First-principles data

r2SCAN gives tetragonal Ge1 Pd4 (P-421c) a magnetic moment of 0.0 μB/atom.
In the lab, Ho1 Mn6 Sn6 (P6/mmm) shows a saturation moment per atom of 0.2508 μB (10 K, magnetization). r2SCAN predicts that hexagonal Ho1 Mn6 Sn6 (P6/mmm) (remark: 4f moments left out; the magnetic order is undecided) has a magnetic moment of 0.0 μB/atom.
HSE06 predicts that trigonal Se1 Te1 Zr1 (P3m1) has a volume of 31 Å³/atom.
HSE06 predicts that triclinic Ga4 O9 Sr3 (P-1) has a calculated least direct gap of 4.70 eV.
r2SCAN predicts that rhombohedral S1 Se1 Tb2(10-14) surface (R-3m) has a work function of 2.4 eV.
r2SCAN gives YZr4Ru5 (P4/mmm) a volume of 18 Å³/atom.
r2SCAN gives trigonal barium cadmium tantalate(01-12) surface (P-3m1) a surface energy of 0.9 J/m2.
r2SCAN predicts that tetragonal Ag1 Pd5 Te1 (P4/mmm) has a magnetic moment of 0.0 μB/atom.
r2SCAN predicts that rhombohedral strontium orthoborate(01-12) surface (R-3c) has a surface energy of 0.8 J/m2.
r2SCAN predicts that Ruddlesden-Popper Sr3Hf2O7 (Cmc21) (temperature: 300) has a lattice thermal conductivity in its best direction at 300 K by the Boltzmann equation in r2SCAN of 2.77 W/(m K), a mean lattice thermal conductivity with one isotope of each element at 300 K by the Boltzmann equation in r2SCAN of 2.50 W/(m K), a share of the heat-carrying phonons' scattering that is by four-phonon collisions at 300 K by the Boltzmann equation in r2SCAN of 11.0 %, a free path beyond which half of the heat is carried at 300 K by the Boltzmann equation in r2SCAN of 27.0 nm, a lattice thermal conductivity along a at 300 K by the Boltzmann equation in r2SCAN of 2.16 W/(m K) and a lattice thermal conductivity along b at 300 K by the Boltzmann equation in r2SCAN of 2.56 W/(m K).
Experimentally, ZrO2 (P21/c) has a smallest direct gap of 5.3 eV (monoclinic, electron energy loss spectroscopy) and a density of 5.68 g/cm³ (α, monoclinic, 293 K). HSE06 gives monoclinic zirconia a calculated least direct gap of 5.34 eV, a density of 5.83 g/cm³ and an energy above competing phases of -352 meV/atom.
a thermal average over PBEsol's bands (fitted to HSE06's) predicts that wurtzite beryllium oxide (P63mc) (carriers: electrons) has an electrons' conductivity mass on HSE06's bands of 0.594 mₑ.
r2SCAN gives the (001) surface of TaMn2B4 (Immm) a surface energy of 2.2 J/m2.
Boltzmann equation in r²SCAN+rVV10 predicts that BiGaSe3 (P21/m) has a share of the lattice thermal conductivity that is tunnelling between modes at 300 K by the Boltzmann equation in r2SCAN of 4.34 %, a ratio of the best direction's lattice thermal conductivity to the worst's at 300 K by the Boltzmann equation in r2SCAN of 7.58, a lattice thermal conductivity in its worst direction at 300 K by the Boltzmann equation in r2SCAN of 0.55 W/(m K), a mean width of the phonons, as a share of their frequency, at 300 K by the Boltzmann equation in r2SCAN of 2.51 % and a mean lattice thermal conductivity at 300 K by the Boltzmann equation in r2SCAN of 1.97 W/(m K).
r2SCAN gives the (21-1) surface of SrPbO2 (P21/c) a surface energy of 0.4 J/m2.
strained cells' levels (r²SCAN, without spin-orbit coupling) gives tetragonal S1 Te1 Zn2 (I-42d) (temperature: 600, bands: hse06, carriers: holes, doping: 19) a holes' deformation potential of 1.9 eV.